Computed values

Q: What does GGA-PBE give for TiMoSe3Te (P3m1) (remark: doubtful: it includes the strain energy of another functional's geometry)?
A: The formation energy is -0.69 eV atom⁻¹.

Task: estimate the GW (G0W0 from PBE) result for SnSiC2 (P6_3mc) (-2.4% equibiaxial strain in (0001)).
Answer: calculated direct band gap 2.723 eV

Q: What does GGA-PBEsol give for Cd2HgF6 (P-3m1) (-1.5% equibiaxial strain in (0001))?
A: The calculated band gap is 1.89 eV.

Task: estimate the GGA-PBEsol result for Co2As (dicobalt arsenide) (P4/nmm).
Answer: total magnetic moment per atom 0.25 μB per atom

Task: estimate the r²SCAN+rVV10+SOC result for aleksite (PbBi2S2Te2).
Answer: volume per atom 30.1 A^3/atom

Task: estimate the PET-OMAD-S (machine-learned potential) result for GaAlPAs (R3m) (+0.5% biaxial strain in the (11-20) plane).
Answer: volume per atom 21.7 A^3/atom

Task: estimate the r²SCAN+rVV10 result for InF (Fm-3m).
Answer: orientationally averaged effective hole mass (harmonic average) 0.231 m_e

Q: What does GW (G0W0 from LDA) give for AlBN2 (P-6m2) (pressure: 6 GPa)?
A: The calculated direct band gap is 3.328 eV.

Q: What does MACE-MPA-0 (machine-learned potential) give for Pt7NiGe3Si5 (Pm) (+2.4% biaxial strain in the (001) plane)?
A: The volume per atom is 15.8 A^3/atom.

Task: estimate the GGA-PBEsol result for CoNiAl3 (R3m) (-3% equibiaxial strain in (0001)).
Answer: total magnetic moment per atom 0.26 μB per atom

Q: What does MACE-MPA-0 (machine-learned potential) give for CaCu5-type LaCo5 (uniaxial strain ∥ [1-100]: +1%)?
A: The volume per atom is 14.6 A^3/atom.
In experiments on unstrained LaCo5 (P6/mmm), the volume is 14.96 Å³/atom (diffraction).

Q: What does LDA give for CoPd2Ni (P3m1)?
A: The total magnetic moment per atom is 0.77 μB per atom.

Q: What does GGA-PBE give for Pb3HfSn2O9 (Cmmm) (with the lattice vectors of Pb3HfTi2O9) (remark: doubtful)?
A: The me* is 0.28 m_e.

Q: What does GGA-PBEsol give for ZnSiO3 (zinc metasilicate) (Ibam)?
A: The volume per atom is 14.1 A^3/atom.
Measurements on ZnSiO3 (C2/c) find a volume of 11.05 Å³/atom (diffraction).

Task: estimate the GGA-PBEsol result for Ta3SbO10 (P4mm) (pressure: 3 GPa).
Answer: volume per atom 18.3 A^3/atom

Q: What does GGA-PBEsol give for SnSiS (P4/nmm)?
A: The bulk modulus B is 52 GPa.

Q: What does GLLB-SC give for Sn3GeSi2N8 (Pm)?
A: The me* is 0.27 m_e.

Q: What does MACE-MPA-0 (machine-learned potential) give for In3Au5Se4 (C2/m)?
A: The bulk modulus B is 25 GPa.

Q: What does rVV10 give for Ge2SbInTe5 (P3m1) (ordered P3m1 structure with 40% unlike-atom pairs)?
A: The volume per atom is 31.1 A^3/atom.

Task: estimate the GW (G0W0 from PBE) result for LiPF4 (P-43m).
Answer: calculated direct band gap 6.466 eV

Q: What does PET-OMat-S+D3(BJ) (machine-learned potential) give for YGaAl2N4 (P3m1) (uniaxial strain ∥ [0001]: -1%)?
A: The E_strained − E_unstrained is 1.042 meV per atom and the uniaxial stress (tension positive) is -2.403 GPa.

Task: estimate the PET-OMAD-S+D3(BJ) (machine-learned potential) result for HfSiC2 (R3m) (remark: without LO-TO splitting).
Answer: ω_max(Γ) 789 cm-1

Task: estimate the r²SCAN result for Na2S (disodium sulfide) (Pnma).
Answer: volume per atom 20.9 A^3/atom
Measurements on Na2S (Fm-3m) find a volume of 23.39 Å³/atom (diffraction).

Q: What does GGA-PBE give for Mg3Zn2O5 (R-3m) (uniaxial strain ∥ [0001]: +3%)?
A: The volume per atom is 10.0 A^3/atom.